Calculated properties

Experiment gives unstrained BiVO4 (pucherite, Pbcn) a density of 6.57 g/cm³. Experiment gives unstrained BiVO4 (tetragonal scheelite type, I41/a) a = 5.147, c = 11.722 Å. When tetragonal scheelite BVO (under biaxial strain of -1.5% in the (110) plane) is calculated with r2SCAN meta-GGA, the c lattice constant is 11.45 Å, the theoretical density is 7.173 g/cm³, the average distance from each atom to its closest neighbor is 1.834 Å, the minimum first-shell distance around V is 1.720 Å, the longest V bond length in the first coordination shell is 1.723 Å and the εzz (z normal to the (110) plane) is 1.434 %.
We ran r2SCAN meta-GGA on Sc3S4 (I4/mmm) (under biaxial strain of -1.6% in the (100) plane) and found that its c lattice constant is 10.10 Å, its theoretical density is 3.256 g/cm³, its average distance from each atom to its closest neighbor is 2.532 Å, its minimum first-shell distance around S is 2.519 Å, its longest S bond length in the first coordination shell is 2.604 Å and its εzz (z normal to the (100) plane) is 0.471 %.
In experiments on unstrained N2 (solid), the density is 1.04 g/cm³ (solid state). We ran HSE06+D3 on nitrogen (N) (Cmcm) (uniaxial strain ∥ [010]: +1.5%) and found that its c lattice constant is 5.893 Å, its theoretical density is 1.087 g/cm³, its average distance from each atom to its closest neighbor is 1.102 Å, its minimum first-shell distance around N is 1.102 Å, its longest N bond length in the first coordination shell is 1.102 Å and its average lateral strain is -0.521 %.
When unstrained Lu2C3N6 (R32) is measured, a = 6.273, c = 14.681 Å (293 K, diffraction). We ran r2SCAN meta-GGA on Lu2C3N6 (R32) (under biaxial strain of +0.75% in the (10-10) plane) and found that its c lattice constant is 15.04 Å, its theoretical density is 4.664 g/cm³, its average distance from each atom to its closest neighbor is 1.414 Å, its minimum first-shell distance around N is 1.222 Å, its longest N bond length in the first coordination shell is 1.222 Å and its εzz (z normal to the (10-10) plane) is -1.167 %.
Experimentally, unstrained BN (hexagonal (h-BN), P63/mmc) has a = 2.504, c = 6.66 Å. When h-boron nitride (uniaxial strain ∥ [1-100]: +0.75%) is calculated with r²SCAN+rVV10 (remark: doubtful), the c lattice constant is 6.525 Å.
When NbWSiC3 (P3m1) (under biaxial strain of +1.6% in the (10-10) plane) is calculated with r2SCAN meta-GGA, the c lattice constant is 8.606 Å, the theoretical density is 7.447 g/cm³, the average distance from each atom to its closest neighbor is 1.987 Å, the minimum first-shell distance around Nb is 2.058 Å, the longest Nb bond length in the first coordination shell is 2.123 Å and the εzz (z normal to the (10-10) plane) is -1.083 %.
We ran r2SCAN meta-GGA on La2ZnSn (Pmm2) and found that its c lattice constant is 5.273 Å.
In experiments on unstrained PbTiO3 (tetragonal perovskite (E2_1), P4mm), a = 3.9, c = 4.14 Å. We ran r2SCAN meta-GGA on tetragonal PbTiO3 (P4mm) (-2% uniaxial strain along [100]) (remark: doubtful: two programs disagree under PBEsol) and found that its c lattice constant is 4.598 Å.
When cadmium hafnate (CdHfO3) (R-3) (under biaxial strain of +2.4% in the (10-10) plane) is calculated with HSE06 hybrid DFT, the c lattice constant is 15.36 Å, the theoretical density is 8.312 g/cm³, the average distance from each atom to its closest neighbor is 2.087 Å, the minimum first-shell distance around Hf is 2.039 Å, the longest Hf bond length in the first coordination shell is 2.164 Å and the εzz (z normal to the (10-10) plane) is -2.051 %.
We ran r²SCAN+D3(BJ) on Ti2PtS3Se3 (P3m1) (remark: doubtful: two programs disagree under rVV10) and found that its c lattice constant is 17.23 Å.
We ran r2SCAN meta-GGA on Na2AgTlBr3Cl3 (P1) (remark: doubtful: a label or description may not fit the structure that was computed) and found that its c lattice constant is 7.481 Å.
We ran r2SCAN meta-GGA on ordered AlP0.5Sb0.5 (R3m) (under biaxial strain of -1.5% in the (10-10) plane) and found that its c lattice constant is 19.97 Å, its theoretical density is 3.538 g/cm³, its average distance from each atom to its closest neighbor is 2.432 Å, its minimum first-shell distance around P is 2.351 Å, its longest P bond length in the first coordination shell is 2.473 Å and its εzz (z normal to the (10-10) plane) is 0.983 %.
We ran HSE06 hybrid DFT on MgAg2SiTe4 (I-42m) (under biaxial strain of -2% in the (100) plane) and found that its c lattice constant is 12.44 Å, its theoretical density is 5.221 g/cm³, its average distance from each atom to its closest neighbor is 2.623 Å, its minimum first-shell distance around Ag is 2.766 Å, its longest Ag bond length in the first coordination shell is 2.773 Å and its εzz (z normal to the (100) plane) is 2.564 %.
Experimentally, unstrained WSi2 (CrSi2 type (C40), P6222) has a density of 10.12 g/cm³ (X-ray density). Experimentally, unstrained WSi2 (hexagonal C40, P6222) has a = 4.61, c = 6.415 Å. We ran r2SCAN meta-GGA on hexagonal tungsten disilicide (under biaxial strain of -1% in the (10-10) plane) and found that its c lattice constant is 6.543 Å, its theoretical density is 10.11 g/cm³, its average distance from each atom to its closest neighbor is 2.540 Å, its minimum first-shell distance around W is 2.553 Å, its longest W bond length in the first coordination shell is 2.686 Å and its εzz (z normal to the (10-10) plane) is 0.531 %.
We ran r2SCAN meta-GGA on ZnMoF6 (R-3) and found that its c lattice constant is 14.08 Å, its theoretical density is 4.352 g/cm³ and its average distance from each atom to its closest neighbor is 1.969 Å.
In the lab, unstrained AgGaO2 (3-layer polytype, R-3m) shows a = 2.989, c = 18.523 Å (powder XRD). We ran DFT (PBEsol) on 3R-silver gallium oxide (uniaxial strain ∥ [1-100]: -3%) and found that its c lattice constant is 18.62 Å, its theoretical density is 7.401 g/cm³, its average distance from each atom to its closest neighbor is 1.993 Å, its minimum first-shell distance around Ga is 1.963 Å, its longest Ga bond length in the first coordination shell is 2.002 Å and its average lateral strain is 0.744 %.
We ran DFT (PBEsol) on SrBiSbSnO6 (R3) (remark: doubtful) and found that its c lattice constant is 15.19 Å and its mean interatomic distance between bismuth and its 6 nearest neighbouring atoms is 2.441 Å.
As measured, unstrained BeO (P42/mnm) has a = 4.75, c = 2.47 Å (diffraction). As measured, unstrained BeO (β, tetragonal, P42/mnm) has a density of 2.69 g/cm³ (theoretical density, high-temperature phase). We ran r2SCAN meta-GGA on β-beryllia (under biaxial strain of -1.2% in the (100) plane) and found that its c lattice constant is 2.653 Å, its theoretical density is 2.954 g/cm³, its average distance from each atom to its closest neighbor is 1.603 Å, its minimum first-shell distance around O is 1.603 Å, its longest O bond length in the first coordination shell is 1.673 Å and its εzz (z normal to the (100) plane) is 0.872 %.
We ran r2SCAN meta-GGA on AgSc2AsSe2 (I-4m2) (uniaxial strain ∥ [100]: +2%) and found that its c lattice constant is 17.57 Å, its theoretical density is 4.286 g/cm³, its average distance from each atom to its closest neighbor is 2.601 Å, its minimum first-shell distance around As is 2.637 Å, its longest As bond length in the first coordination shell is 2.643 Å and its average lateral strain is -0.915 %.
We ran r²SCAN+D3(BJ) on H2As2ZrO6 (P-3) (remark: doubtful) and found that its c lattice constant is 5.600 Å.
When GeSH2 (Cm) is calculated with r²SCAN+rVV10 (remark: doubtful: two programs disagree under rev-vdW-DF2), the c lattice constant is 7.668 Å.
In experiments on unstrained Al4C3 (D7_1 type, R-3m), a = 3.33, c = 24.98 Å. In experiments on unstrained Al4C3 (hexagonal, R-3m), the density is 2.95 g/cm³ (298 K). When rhombohedral aluminium carbide (R-3m) (under biaxial strain of +1.5% in the (11-20) plane) is calculated with r2SCAN meta-GGA, the c lattice constant is 25.30 Å, the theoretical density is 2.921 g/cm³, the average distance from each atom to its closest neighbor is 1.976 Å, the minimum first-shell distance around C is 1.936 Å, the longest C bond length in the first coordination shell is 2.211 Å and the εzz (z normal to the (11-20) plane) is -0.700 %.
When KScGeBr3Cl3 (P1) is calculated with r2SCAN meta-GGA (remark: doubtful: two programs disagree under PBEsol), the c lattice constant is 6.922 Å.
We ran r2SCAN meta-GGA on Na2ScGaS4 (I-4) (remark: doubtful: two programs disagree under PBEsol) and found that its c lattice constant is 9.806 Å.